Mg2SSe [R-3m], -0.5% biaxial strain in the (0001) plane
functional: PET-OMAD-S+D3(BJ) (machine-learned potential)
lowest optical-branch frequency at the BZ center (negative for an imaginary mode): 147.2 cm^-1
average lattice thermal conductivity at 300 K: 8.157 W/(m K)
lattice thermal conductivity perpendicular to the c axis at 300 K: 7.642 W/(m K)
c-axis component of the lattice thermal conductivity tensor at 300 K: 9.186 W/(m K)
isotopically pure lattice thermal conductivity κ_pure at 300 K, averaged over x, y and z: 8.465 W/(m K)

kagome-staircase V2Ni3O8
functional: LDA+U
maximum atom-resolved spin moment: 1.684 μ_B
observed: ordered moment = 2.28 μB (single crystal, for Ni, 0.1 K, single-crystal neutron diffraction)

ReLi3O4 [I-42m]
functional: HSEsol+SOC
theoretical band gap Eg: 2.03 eV

Tl2KRbCl4 [P2/m]
functional: r2SCAN
remark: doubtful
hole effective mass (harmonic mean over directions): 1.862 m0

PdFe4Hf [F-43m], +6.75% shear strain between [110] and [001]
functional: r2SCAN
remark: without LO-TO splitting
highest Γ-point phonon frequency: 381 cm^-1

Co2AlSi2 [P-3m1]
functional: MACE-MPA-0 (machine-learned potential)
formation energy per atom: -0.54 eV atom⁻¹

Hf3C2F [P-3m1]
functional: LDA
formation energy per atom: -1.39 eV atom⁻¹

PtNbTa3 [Cm]
functional: PET-OMat-S (machine-learned potential)
atomic volume: 17.7 A^3/atom